CuInLa₂Si₂ (space group P-6m2, #187) by PET-OMat-S (machine-learned potential) → E_form -0.5 eV/atom
Mg₃O₈V₂ (space group Cmce, #64), +0.5% biaxial strain in the (001) plane by r²SCAN → total (electronic + ionic) dielectric constant 9; vs experiment: unstrained Mg3O8V2 (Cmce): static permittivity 9.4 (ceramic, microwave frequency)
zinc-blende SiGe (space group F-43m), +1.2% uniaxial strain along [001] by LDA → strain-induced change in total energy 1.066 meV per atom, σ_uniaxial (tensile > 0) 1.384 GPa
As₂BaCuSr (space group Cmc2₁, #36) by HSE (remark: doubtful: this method may have relaxed the cell to another structure than the given one) → electronic density of states near the Fermi level (within about 0.2 eV) 0.509 states/eV per atom
InAlB2N4 (space group I-42m) by r²SCAN → E_form -0.5 eV/atom
TaAg2Cu3 (space group P4mm), at 8 GPa by HSE → electronic density of states near the Fermi level (within about 0.2 eV) 0.427 states/eV per atom
BeTe₄Zn₃ (space group P-43m, #215), +1.5% biaxial strain in the (111) plane by r²SCAN → mean atomic volume 28 Å³ per atom
Ta2WCu (space group Fm-3m) by vdW-DF-cx → calculated bandgap 0.0 eV
ZrPdSn (space group F-43m) by HSE → calculated min. direct gap 1.478 eV
AsTeY (space group P4/nmm, #129), at 1.5 GPa by GGA-PBEsol (remark: without LO-TO splitting) → highest phonon wavenumber at q = 0 (without LO–TO splitting) 201 cm-1
HP1-S₂Si, at 4 GPa by HSE06+D3 → calculated bandgap 3.6 eV
ullmannite-type BiIrTe by PET-MAD-S 1.6 (machine-learned potential) → Tr(κ_L)/3 at room temperature 14.29 W/m·K, Tr(κ_L)/3 at room temperature with zero isotopic mass variance 14.47 W/m·K
Al₂GeMgN₄ (space group I-42m, #121), +1.5% biaxial strain in the (100) plane by PBEsol on HSE06 bands + SOC (remark: doubtful) → 300 K hole mobility μ_p, avg. over crystal directions 33.96 cm²/Vs, average μ_h in the strain plane at room temperature 26.95 cm²/Vs, hole mobility μ_h normal to the plane of strain at room temperature 47.99 cm²/Vs
AsGa₃InP₃ (space group Amm2, #38), +0.5% uniaxial strain along [001] by MS-B86bl → σ_uniaxial (tensile > 0) 0.489 GPa
Ge₂Na₅ (space group R-3m, #166) by SevenNet-0 (machine-learned potential) → single-crystal elastic constant C44 3.00 GPa, Voigt-Reuss-Hill Poisson ratio ν_VRH 0.367, polycrystalline P-wave velocity 3.051 km/s, shear sound speed (polycrystalline) 1.400 km/s, Debye temperature Θ_D from the average sound velocity 160.2 K
BrCl₂Cu₂HgI (space group P1, #1), +1.6% biaxial strain in the (001) plane by GFN1-xTB (tight binding) → lowest optical phonon frequency at Γ (imaginary shown as negative) 47.65 cm-1
BiLaNa₂S₂Te₂ (space group P2/m, #10) by OFR2 → calculated bandgap 1.8 eV
As₂B₄PSb (space group Pmm2, #25) by GFN1-xTB (tight binding) → bulk modulus B_0 149 GPa
monoclinic HfO₂, at 4 GPa by r²SCAN → Debye temperature Θ_D from the average sound velocity 483.0 K; vs experiment: HfO2 (P21/c) at ambient pressure: Debye temperature 484 K (polycrystal, from elastic constants, from sonic-resonance elastic moduli)
Ga₂LaSi₂ (space group P-3m1, #164) by HSE → lowest optical phonon frequency at Γ (imaginary shown as negative) 89.20 cm-1
SeTe₃WZr (space group P3m1, #156) by HSE → electronic density of states near the Fermi level (within about 0.2 eV) 0.159 states/eV per atom
Nb2GaC (space group R-3m) by GGA-PBEsol → bulk resistivity at room temperature 25 μΩ·cm
AsCa₂Ge₄P₃ (space group Pm, #6) by rev-vdW-DF2 → electronic density of states near the Fermi level (within about 0.2 eV) 0.059 states/eV per atom
Br₂Cl₄InLiRb₂ (space group P-1, #2) by MACE-MPA-0 (machine-learned potential) → bulk modulus B_0 9 GPa